Simulation summary

When the point defect V_Si (q = 0) (site 2 of 2) in trigonal SnSi2Ge3 (space group P3m1, no. 156) (pure-element reservoirs, 24-atom supercell) is calculated with PBEsol, the energy of formation is 2.1 eV.

We ran PBE on a sheet of WSSe (remark: doubtful) and found that its IP is 5.1 eV.

When ilmenite-type magnesium metagermanate (space group R-3, no. 148) is calculated with PBEsol, the E_f is -2.3 eV atom⁻¹. As measured, MgGeO3 (phase not stated) has a formation enthalpy of -1208.3 kJ/mol (298 K).

We ran AM05 on orthorhombic TiWSiGe (space group Pmm2, no. 25) and found that its density of electronic states g(E) within roughly 0.4 eV on either side of the Fermi level is 0.470 states/eV per atom.

We ran PBEsol on tetragonal NbRuBa2O6 (space group P4/mmm, no. 123) and found that its lattice parameter a is 4.043 angstrom, its unit-cell parameter c is 7.992 angstrom, its density is 7.177 g/cc, its nearest-neighbor distance averaged over all atoms is 2.148 angstrom and its mean interatomic distance between niobium and its 6 nearest neighbouring atoms is 2.000 angstrom.

We ran PBEsol on the (110) surface of Fe2PtPd (space group Pmmm) (4.3 Å film) and found that its density of electronic states g(E) within roughly 0.2 eV on either side of the Fermi level is 0.894 states/eV per atom, its spin polarization near the Fermi level is -64.58 % and its largest local magnetic moment (spin contribution) is 3.008 μB.

We ran WC on TiAlGa2O6 (space group R3) (remark: doubtful: it includes the strain energy of another functional's geometry) and found that its ΔE_mix vs. R3 TiAl3O6 and R3 TiGa3O6 is 6.864 meV per atom.

When the point defect V_Ta (q = 0) (site 1 of 3) in orthorhombic NbTa3O10 (space group Amm2, no. 38) (cell size N_atoms = 28) is calculated with PBEsol (remark: doubtful), the largest local magnetic moment (spin contribution) is 0.941 μB.

We ran r²SCAN on D019 ZrNi3 (space group P63/mmc) and found that its lattice parameter a is 5.268 angstrom and its unit-cell parameter c is 4.267 angstrom. In experiments on it, a = 5.309, c = 4.303 Å (diffraction).

When the point defect V_S (q = 0) (next to 1 Ta and 2 Zr) in monoclinic ZrTaS4 (space group P2/m, no. 10) (cell size N_atoms = 24) is calculated with r2SCAN+D3(BJ), the mean outward NN displacement Δr around the defect is 0.330 angstrom and the max. displacement of host atoms is 0.449 angstrom.

We ran PBEsol on a (10-10)-oriented surface of trigonal MoTaN2 (space group P-3m1, no. 164) (7.5 Å thick) (remark: doubtful: it includes the strain energy of another functional's geometry) and found that its surface formation energy is 2.3 J/m2.

When cubic CuFe3 (space group Pm-3m, no. 221) is calculated with PBEsol, the net magnetic moment μ is 1.5 Bohr magnetons per atom.